Compound, Symmetry, System, experimental value, Theory, Average volume per atom [A^3/atom]
Ag2CuAsSe4, Aem2, -, -, PET-MAD-S 1.6 (machine-learned potential), 24.3
MoPd3Rh5, No. 44, -, -, DFT-HSE06, 14.0
Sc4Ir3, R-3m, +0.5% uniaxial strain along [11-20], -, DFT-HSE06, 18.6
AgBaGa2, No. 63, -, -, r²SCAN+SOC, 25.2
Ge5Hf6Si, No. 5, -, -, DFT-PBEsol, 17.5
AlCuTe4Zn2, No. 5, -, -, SevenNet-0 (machine-learned potential), 28.8
Ca2TiRh3, R-3m, -, -, DFT-PBEsol, 17.8
C26H26Br2N2Te3, No. 2, -, -, HSE06+D3(BJ), 11.2
Ga5Bi2AsSb2, I-4m2, -, -, DFT-PBEsol, 28.5
Cd2NbNi2Ti, No. 164, -, -, PET-OMat-S (machine-learned potential), 15.7
Ag2AuInSn4, No. 164, -, -, MACE-MPA-0 (machine-learned potential), 25.5
CaO9Sr2Zr3, No. 6, -, -, DFT-PBEsol, 13.4
γ-HZr, -, (001) in-plane biaxial strain of +1.6%, unstrained HZr (P42/mmc): volume = 13.01 Å³/atom (diffraction), DFT (LDA), 12.6
C5HfTi3W, No. 160, at a pressure of 4 GPa, -, DFT-r2SCAN, 10.5
C10H4Bi2S2, P21/c, +2% biaxial strain in the (001) plane, -, rVV10, 14.8
MoS5SeSn2, No. 8, -, -, r²SCAN+rVV10, 22.5